Q: What does PBE+D3 give for a nanosheet of Bi2S3 (uniaxially strained by +6% along a shortest lattice vector)?
A: The electron affinity χ is 5.7 eV.

Measurements on ZnSe (cubic, F-43m) find a band gap of 2.8 eV.
Q: What does WC give for ZnSe (P63/mmc)?
A: The calculated energy gap is 0.0 eV.

Q: What does WC give for MnFe (P4/mmm, No. 123) (+2.4% strain along [001], no Poisson relaxation) (remark: doubtful)?
A: The density of electronic states g(E) within roughly 0.2 eV on either side of the Fermi level is 1.503 states/eV per atom and the average Fermi velocity is 3.223 10⁵ m/s.

Q: What does PET-MAD-S 1.6+D3(BJ) (machine-learned potential) give for Sb2Se2Te (R3m, No. 160) (+3% biaxial strain parallel to (0001))?
A: The strain energy per atom is 11.29 meV per atom and the average in-plane stress (σxx + σyy)/2 (tensile > 0) is 2.054 GPa.

Task: estimate the PBEsol result for ordered Ta0.5Nb0.5P (P-6, No. 174).
Answer: ρ 7.904 g/cm3, mean nearest-neighbour distance 2.426 Å, a 6.125 Å, cell length c 6.515 Å and average P-site bond length (5 nearest neighbors) 2.478 Å

Task: estimate the PET-OMat-S (machine-learned potential) result for NiFeSb (F-43m) (remark: not the ground state).
Answer: ΔHf 0.0 eV atom⁻¹

Q: What does r2SCAN give for MnN (Fm-3m, No. 225) (remark: not the ground state)?
A: The net magnetization is 1.7 μB per atom.

Q: What does PW91 give for RuIr (P4/mmm, No. 123) (+0.75% biaxial strain parallel to (001))?
A: The mean atomic volume is 14 Å^3/atom.

Task: estimate the PBE result for CoNi2P3 (Cmc21, No. 36).
Answer: ΔHf -0.5 eV atom⁻¹

Task: estimate the r2SCAN result for ordered Hf0.25Zr0.75O2 (I-42m, No. 121) (remark: doubtful: it includes the strain energy of another functional's geometry).
Answer: ΔHf -3.8 eV atom⁻¹

In experiments on Cs2LiYCl6 (Fm-3m), the volume is 28.82 Å³/atom (diffraction).
Task: estimate the PBE result for elpasolite Cs2LiYCl6.
Answer: mean atomic volume 30 Å^3/atom

Task: estimate the MACE-MPA-0 (machine-learned potential) result for Cd4MnSe5 (R3m).
Answer: softest optical mode frequency at q = 0 (negative if unstable) 22.58 cm-1

Task: estimate the PET-OMat-S (machine-learned potential) result for GeSiO4 (Cmmm).
Answer: softest optical mode frequency at q = 0 (negative if unstable) 139.6 cm-1

Task: estimate the PBEsol result for Ag (Fm-3m) (remark: doubtful).
Answer: density of electronic states g(E) within roughly 0.2 eV on either side of the Fermi level 0.277 states/eV per atom

Task: estimate the PBEsol result for IrPt2Ni5Si8 (Pm, No. 6) (ε_biax = +2.4% in the (001) plane, all other strains zero).
Answer: mean nearest-neighbour distance 2.329 Å, shortest Ni–X distance (X in the first shell) 2.260 Å and longest Ni bond length in the first coordination shell 2.845 Å

Q: What does PBE give for wurtzite AlP (P63mc) (+1% biaxial strain in the (0001) plane)?
A: The strain energy per atom is 2.381 meV per atom and the average in-plane stress (σxx + σyy)/2 (tensile > 0) is 1.774 GPa.

Q: What does rev-vdW-DF2 give for InBr (Cmcm, No. 63) (-1% strain applied along the [100] axis)?
A: The softest optical mode frequency at q = 0 (negative if unstable) is 24.01 cm-1.

Q: What does LAK give for Sc3Y2N5 (I4/mmm, No. 139)?
A: The calculated energy gap is 0.6 eV.

Q: What does Stillinger-Weber (force field) give for CdZn3S3Se (Cm, No. 8)?
A: The softest optical mode frequency at q = 0 (negative if unstable) is 93.57 cm-1.

Q: What does PBEsol give for ZrSi2O6 (C222, No. 21) (3 GPa)?
A: The mean atomic volume is 17 Å^3/atom.

Q: What does LDA give for HfZrSe2Te2 (Pm) (-0.8% uniaxial strain along [001])?
A: The mean atomic volume is 26 Å^3/atom.

Task: estimate the rev-vdW-DF2 result for W3MoSe7Te (P3m1, No. 156).
Answer: a 3.332 Å, cell length c 26.47 Å, ρ 8.666 g/cm3, mean nearest-neighbour distance 2.561 Å, shortest Se–X distance (X in the first shell) 2.541 Å and longest Se bond length in the first coordination shell 2.550 Å

Q: What does MACE-MPA-0 (machine-learned potential) give for PtFeCo (I4mm, No. 107) (remark: doubtful: it relaxed to a cell whose proportions differ from the given one's by over 8%)?
A: The mean atomic volume is 13 Å^3/atom.

In the lab, BP (F-43m) shows a volume of 11.68 Å³/atom (diffraction).
Q: What does PBE+D3 give for zinc blende BP (F-43m, No. 216)?
A: The mean atomic volume is 12 Å^3/atom.